First-principles data

compound & space group & system & observed & functional & V/N [A^3/atom] \\
\hline
ordered Sn0.125Si0.875 & P-4m2 & (001) plane strained biaxially by +1% & - & GFN1-xTB (tight binding) & 23.3 \\
Hg5ZnSe2Te4 & P3m1 & - & - & MACE-MPA-0 (machine-learned potential) & 33.8 \\
lanthanum iron phosphide LaFe2P2 & I4/mmm & at a pressure of 6 GPa & - & vdW-DF2 & 16.4 \\
Sc3SiO & P4/mbm & - & - & MS-B86bl & 16.5 \\
CoB & Pnma & - & volume 7.86 Å³/atom (diffraction) & TPSS & 7.6 \\
ordered K0.5Na0.5CuSe & P-3m1 & - & - & r2SCAN & 21.9 \\
ordered Zr1.5Ti0.5BiSb & P3m1 & - & - & r2SCAN+SOC & 24.9 \\
In7AsSb6 & R3m & - & - & PET-MAD-S 1.6 (machine-learned potential) & 34.0 \\
ordered Rb0.5Na0.5MgAs & P4mm & - & - & TPSS & 27.7 \\
CdBe2STe2 & C222 & - & - & r2SCAN & 21.4 \\
pyrite-type RuS2 & Pa-3 & at 6 GPa & RuS2 (Pa-3) at ambient pressure: volume 14.72 Å³/atom (diffraction) & PET-OMAD-S (machine-learned potential) & 14.0 \\
CdAs2 (cadmium diarsenide) & I4122 & - & - & PBEsol & 24.7 \\
RbKSeS & P3m1 & - & - & PET-MAD-S 1.6 (machine-learned potential) & 34.5 \\
Sr2AlNbO6 & Fm-3m & - & - & vdW-DF2 & 12.6 \\
MgZrZn & P4/nmm & - & - & HSE06 & 19.8 \\
L12 CrPt3 & - & (001) plane strained biaxially by -1.5% & unstrained CrPt3 (Pm-3m): volume 14.52 Å³/atom (diffraction) & r2SCAN & 14.6 \\
In4NP2As & P-4m2 & - & - & r2SCAN & 23.4 \\
Sr6S5Se & C2/m & - & - & r2SCAN & 28.1 \\
intermetallic PtPd5 & P-6m2 & - & - & SCAN & 14.8 \\
InGa3BSb5 & R3m & - & - & MACE-MPA-0 (machine-learned potential) & 28.6 \\
silver bismuth fluoride AgBiF4 & I41/amd & - & - & HSE06 & 15.5 \\
manganese silver gold sulfide MnAg2AuS4 & I-42m & (001) plane strained biaxially by -0.5% & - & HSE06 & 22.2 \\
ordered Ta0.4Nb0.6N & P-6m2 & - & - & PBEsol & 10.6 \\
BaCoAsO6 & P312 & - & - & HSE06 & 13.3 \\